Computed values

According to rVV10, a 2D sheet of rhombohedral PbSiCTe (space group R3m) (2 layers) has a nearest-neighbor distance averaged over all atoms of 2.167 Å, a thickness t measured between outermost atomic centres of 12.58 Å and a mean layer spacing of 8.331 Å.
At the hybrid DFT (HSE06) level, a neutral Al-on-N antisite (next to 6 Al) in GaAl2N3 (space group P-3m1) (24-atom cell) (remark: doubtful) shows a calculated widest gap in the density of states around E_F of 0.774 eV, a total spin moment per cell of 0.466 μ_B and a largest on-site spin moment of 0.090 μ_B. In the lab, GaAl2N3 (alloy, P63mc) shows a band gap of 4.87 eV (film, optical transmittance and reflectance).
At the SevenNet-0 (machine-learned potential) level, CaF2-type NiSi2 (111) (9.4 Å film) shows a surface energy of 0.80 J/m2.
At the vdW-DF-cx level, a sheet of Bi2Te3 (space group R-3m) (2 layers) shows an E_vac − E_CBM of 4.53 eV. In the lab, Bi2Te3 (R-3m) shows an electron affinity of 5.2 eV.
At the vdW-DF-cx level, monoclinic In5AlNi2 (space group P2/m) shows a V/N of 19.7 Å^3/atom.
According to PBEsol+D3, a sheet of In2SeS (space group P-3m1) (1 layer) (remark: doubtful) has an E_vac − E_CBM of 4.48 eV.
According to DFT-PBE, cubic CsI (110) (space group Fm-3m) (11.1 Å film) has a calculated electronic band gap of 3.46 eV. In the lab, bulk CsI (B2 (CsCl-type), Pm-3m) shows a band gap of 6.3 eV.
According to DFT-PBEsol, a neutral Al vacancy in In3AlP3Sb (space group R3m) (32-atom cell, from the pure elements) (remark: doubtful: it includes the strain energy of another functional's geometry) has a defect formation enthalpy ΔH_f of 3.58 eV.
According to DFT-PBEsol, chalcopyrite InAgSe2 has a V/N of 27.3 Å^3/atom. In the lab, it shows a volume of 27.27 Å³/atom (diffraction).
According to DFT-PBEsol, monoclinic PdPtSi2 (010) (space group P21/m) (7.2 Å film) has a DOS within ~0.2 eV of E_F of 0.354 states/eV per atom.
According to rev-vdW-DF2, monoclinic WNbS4 (space group Cm) has a V/N of 18.4 Å^3/atom.
At the DFT-PBE level, FeB-type MnB (001) (space group Pnma) (4.1 Å film) (remark: doubtful) shows a surface energy of 2.98 J/m2.
According to hybrid DFT (HSE06), a slab cut parallel to the (001) plane of CuSr2O4 (about 12 Å thick (on the ordered crystal's own axes)) has a calculated electronic band gap of 0.00 eV.
According to DFT-PBEsol, tetragonal TiSnPb2O6 (100) (space group I4/m) (11.4 Å film) (remark: doubtful: it includes the strain energy of another functional's geometry) has a surface energy of 1.11 J/m2.
At the DFT-PBE level, orthorhombic Co2Rh (space group Immm) (remark: without LO-TO splitting) shows a highest phonon wavenumber at q = 0 (without LO–TO splitting) of 224 cm-1.
At the HSE06@PBE level, a neutral S vacancy (site 5 of 6) in WMo2S6 (space group Cm) (27-atom cell) (remark: doubtful) shows a calculated widest gap in the density of states around E_F of 0.748 eV.
According to PET-OMat-S (machine-learned potential), orthorhombic AlIn3Pt2 (space group Cmmm) has a modulus of rigidity (Hill average) of 26.71 GPa, a Hill-averaged Young's modulus of 73.00 GPa, a Hill-averaged Poisson ratio of 0.367, a polycrystalline longitudinal elastic wave velocity v_l of 3.584 km s⁻¹, a transverse sound velocity v_t of the polycrystalline aggregate of 1.645 km s⁻¹ and a Debye temperature (elastic) of 198.9 K.
According to DFT (r2SCAN), a neutral Zr vacancy (site 1 of 2) in a sheet of TaZr2HfS8 (24-atom cell, from the pure elements) has a defect formation enthalpy ΔH_f of 7.19 eV.
According to WC, B20 RuSi (001) (9.4 Å film) (remark: doubtful: it includes the strain energy of another functional's geometry) has a surface energy of 2.36 J/m2.
According to DFT-PBEsol, tetragonal HfTi2CN2 (110) (space group I4/mmm) (6.6 Å film) has a workfunction of 3.07 eV.
At the PET-OMat-S (machine-learned potential) level, monoclinic W3V2 (space group C2/m) shows a min. optical phonon freq. at Γ (imag. as negative) of 131.5 cm-1.
At the PET-OMat-S (machine-learned potential) level, NiCu (space group P-6m2) shows a V/N of 11.2 Å^3/atom.
At the DFT-PBEsol level, monoclinic AlIn4As2Sb3 (space group Cm) shows an a-axis lattice constant of 7.683 Å, a cell parameter along the b axis of 4.436 Å and a length of lattice vector c of 18.32 Å.
According to DFT-PBEsol, tetragonal In2AuNi3 (space group I4mm) has a DOS within ~0.2 eV of E_F of 0.661 states/eV per atom.